DFT results

Formula & Space group & Case & Functional & Remark & Result & observed \\
\hline
ordered TiGe0.5Si1.5 & No. 59 & - & r2SCAN & - & density 4.77 g/cm³; energy above competing phases 45 meV/atom; cohesive energy 5.04 eV/atom; states at Fermi level 0.25 per eV per atom & - \\
MgBe2(PO4)2 & P21/c & - & HSE06 & - & calculated band gap 7.61 eV & - \\
ordered Cd0.8Zn0.2Te & No. 160 & - & r2SCAN+rVV10 & - & shear modulus 15 GPa; Young's modulus 40 GPa & - \\
MgO & No. 194 & (11-20) face & r2SCAN & - & surface energy 2.29 J/m² & MgO (Fm-3m): surface energy 1.2 J/m² (298 K) \\
Mg3VS4 & No. 166 & - & r2SCAN+rVV10 & - & shear modulus 59 GPa; Young's modulus 145 GPa & - \\
LaIn5(BO3)6 & P-3 & - & HSE06 & - & calculated band gap with spin-orbit coupling 4.72 eV & - \\
Ca4HfN4 & No. 2 & - & r2SCAN & - & volume 16.8 Å³ per atom & - \\
Ni7O8 & No. 65 & - & HSE06 & - & net moment 0.00 μB per atom & - \\
Ba3Zr2S7 & No. 11 & - & HSE06 & - & calculated band gap 1.48 eV & Ba3Zr2S7 (P42/mnm): band gap 1.28 eV (single crystal, 295 K, photoluminescence peak) \\
gamma-TeO2 & P212121 & - & r2SCAN & - & density 5.58 g/cm³; energy above competing phases -64 meV/atom; cohesive energy 3.71 eV/atom & TeO2 (P41212): cohesive energy 3.57 eV per atom (heats of formation); TeO2 (paratellurite, P41212): density 6.018 g/cm³ (298 K, X-ray diffraction) \\
PbCu16Zn7Ge7SiS32 & No. 1 & - & r2SCANh & - & energy of formation -0.57 eV per atom & - \\
Mg8(TeO4)(SO4)7 & Cm & - & r2SCAN0 & - & energy of formation -2.09 eV per atom & - \\
BaCa2Ru2O7 & No. 136 & - & r2SCAN+rVV10 & - & calculated band gap 0.00 eV & - \\
Ca4BiO6 & No. 146 & - & r2SCAN+rVV10 & - & volume 14.6 Å³ per atom & - \\
PtBi2 & No. 157 & - & r2SCAN+rVV10 & - & volume 26.0 Å³ per atom & PtBi2 (Pa-3): volume 25.09 Å³/atom (diffraction) \\
Sr5Ge3 & No. 140 & - & r2SCAN & - & energy of formation -0.66 eV per atom & - \\
Cu6Cd6Al6GeS17 & No. 8 & - & r2SCANh & - & net moment 0.00 μB per atom & - \\
Pd5Pt3As2Te14 & P-3m1 & - & r2SCAN & - & density 8.62 g/cm³; energy above competing phases 57 meV/atom; cohesive energy 3.46 eV/atom; states at Fermi level 0.36 per eV per atom & - \\
Na2As7Te12 & No. 12 & compare: mixture & PBEsol & - & band gap in PBEsol 0.00 eV & - \\
L12 YPt3 & - & - & r2SCAN & - & volume 17.2 Å³ per atom & volume 16.93 Å³/atom (diffraction) \\
alpha-WO3 & No. 130 & - & r2SCAN & - & volume 13.5 Å³ per atom & volume 13.74 Å³/atom (diffraction) \\
ordered AlSb0.5As0.5 & No. 31 & (010) face & r2SCAN & - & surface energy 0.65 J/m² & - \\
NaY11Zr3TcO24 & No. 1 & - & r2SCAN & the magnetic order is undecided & net moment 0.12 μB per atom & - \\
ScVC2 & P63/mmc & - & r2SCAN & - & volume 10.6 Å³ per atom & - \\
Zn11InTe8Se4 & P1 & no spin & r2SCAN+rVV10 & - & calculated band gap 0.29 eV & - \\
SrLa2O4 & I-42d & - & r2SCAN & - & calculated band gap 4.22 eV & - \\
Ba6OSe2F6 & No. 162 & - & r2SCAN & - & volume 24.5 Å³ per atom & - \\
ordered Li2Rh2Pd4Ge1.5Si1.5 & No. 12 & (100) face & RPBE & on (100), C next to Pd, O to Si & barrier to splitting adsorbed CO2 in RPBE 1.16 eV; transition-state energy for splitting CO2 in RPBE 1.02 eV & - \\
Pb8Cr7SiO32 & P1 & - & r2SCAN & - & calculated least direct gap 1.43 eV & - \\
Ta10Ge6Si & P-31m & (11-22) surface & r2SCAN & - & work function 4.35 eV & - \\
Ca3Mg3In3Si3SbAs2 & No. 157 & - & r2SCANh & - & calculated least direct gap 1.20 eV; density 4.02 g/cm³; energy above competing phases 87 meV/atom & - \\
Y2CdSe4 & No. 62 & (121) face & r2SCAN+rVV10 & - & surface energy 0.76 J/m² & - \\